Calculated properties

Q: What does r²SCAN+rVV10 give for SiS (space group Cmc21)?
A: The cell volume per atom is 22.1 Å^3/atom.

Q: What does DFT (r2SCAN) give for KTa<sub>3</sub>O<sub>8</sub> (space group #14)?
A: The aa component of the lattice thermal conductivity tensor at 300 K (BTE with r2SCAN force constants) is 1.59 W/mK, the component of the lattice thermal conductivity tensor along b at 300 K (DFT-r2SCAN, BTE) is 3.20 W/mK, the lattice contribution to the c-axis thermal conductivity at 300 K from Boltzmann transport theory at the r2SCAN level is 1.48 W/mK, the Λ<sub>50</sub> at 300 K (phonon BTE, r2SCAN) is 13.7 nm, the r2SCAN-BTE orientationally averaged lattice thermal conductivity at 300 K in the isotopically pure limit is 2.06 W/mK and the r2SCAN BTE 4ph share of heat-carrying phonon scattering at T = 300 K is 8.7 %.

Task: estimate the r²SCAN+U result for ZnNiGeO<sub>4</sub> (space group #91).
Answer: mean free path at which the normalized cumulative κ<sub>ph</sub> reaches 0.5 at 300 K in r²SCAN+U BTE calculations 179.8 nm and relative weight of four-phonon processes in the scattering of heat-conducting phonons at 300 K (r2SCAN+U Boltzmann transport) 3.0 %

Q: What does r²SCAN+rVV10 give for Zn4Se3S (space group P-43m)?
A: The total magnetic moment per atom is 0.00 μB/atom.

Task: estimate the r²SCAN+rVV10 result for La<sub>4</sub>O<sub>4</sub>Se<sub>3</sub> (space group #38).
Answer: compression modulus 84 GPa

In experiments on Cu2MgSiS4 (Pmn21), the volume is 18.83 Å³/atom (293 K, diffraction).
Task: estimate the r²SCAN+rVV10 result for Cu<sub>2</sub>MgSiS<sub>4</sub> (space group #121).
Answer: cell volume per atom 18.4 Å^3/atom

Task: estimate the r²SCAN+rVV10 result for RbYP<sub>4</sub>O<sub>12</sub> (space group #15).
Answer: formation energy per atom -2.71 eV per atom

Task: estimate the r²SCAN, of the electrons alone, at long wavelengths result for pyrochlore neodymium stannate.
Answer: birefringence δ 0.000 and refractive index 2.039